Simulation summary

Calculations on WZ indium(III) phosphide with GFN1-xTB (tight binding) yield a volume of 26.7 Å³ per atom. When InP (F-43m) is measured, the volume is 25.41 Å³/atom (diffraction).

Calculations on Al2SeS (space group P-6m2) with PET-MAD-S 1.6+D3(BJ) (machine-learned potential) yield a compression modulus of 33 GPa.

Calculations on ordered In0.5Ga0.5S (space group P-6m2, hexagonal) with PBEsol+D3(BJ) yield a harmonic average of the effective mass of holes over crystal directions of 0.282 m_e.

Calculations on WMoS3Se (space group Cm) with GFN1-xTB (tight binding) (remark: doubtful: it relaxed to a cell whose proportions differ from the given one's by over 8%) yield a volume of 17.5 Å³ per atom.

Calculations on ZrNb3Si4 (space group Pm, monoclinic) with PET-MAD-S 1.6 (machine-learned potential) (remark: without LO-TO splitting) yield a highest optical phonon frequency at Γ of 451 1/cm.

Calculations on PbSrSn2O6 (space group I-42m, tetragonal) with MACE-MPA-0 (machine-learned potential) yield a volume of 13.8 Å³ per atom.

Calculations on Ca2CdGe (space group Fmmm, orthorhombic) with GGA-PBE yield an E_f of -0.47 eV/atom.

With GGA-PBEsol, we obtain for SnSiGe8C2 (space group Cm) (+1.6% biaxial strain in the (010) plane) a volume of 20.0 Å³ per atom.

Calculations on ScIn2AlO6 (space group R3, rhombohedral) with SevenNet-l3i5+D3(BJ) (machine-learned potential) yield a compression modulus of 172 GPa.

With SevenNet-0 (machine-learned potential), we obtain for YSc3InN5 (space group R3m, rhombohedral) an E_f of -1.45 eV/atom.

Calculations on fluorite-type lanthanum dihydride with PET-MAD-S 1.6 (machine-learned potential) yield a vL (polycrystal) of 4.372 km s⁻¹, an isotropic aggregate VS of 2.657 km s⁻¹ and an elastic Debye temperature θD of 352.6 K. In the lab, LaH2 (Fm-3m) shows a Debye temperature of 243 K.

With GGA-PBE, we obtain for PtNi3Si4 (space group Pm, monoclinic) (+1.2% biaxial strain in the (010) plane) a longest Ni–neighbour distance in the first coordination sphere of 2.810 angstrom and a (010) out-of-plane strain of -1.419 %.

Calculations on Ru3HgC (space group Pm-3m, cubic) with GGA-PBE (remark: doubtful) yield a spin polarization P close to the Fermi level of -28.36 % and a maximum spin magnetic moment on a single atom of 0.210 μB.

Calculations on Pb4SnSeTe4 (space group Imm2, orthorhombic) (-1.2% uniaxial strain along [001]) with GGA-PBE yield an electron effective mass of 0.15 m_e.

With PET-OMat-S (machine-learned potential), we obtain for AlAsO4 (space group P-421m) (remark: without LO-TO splitting) a highest optical phonon frequency at Γ of 769 1/cm.

With GGA-PBEsol, we obtain for Li3Ag3Sn2 (space group Pmm2, orthorhombic) (+1% biaxial strain in the (001) plane) a density of states N(E) averaged over approximately EF ± 0.2 eV of 0.250 states/eV per atom, an energy relative to the unstrained structure of 0.884 meV/atom and an average in-plane normal stress (+ tensile, − compressive) of 1.012 GPa.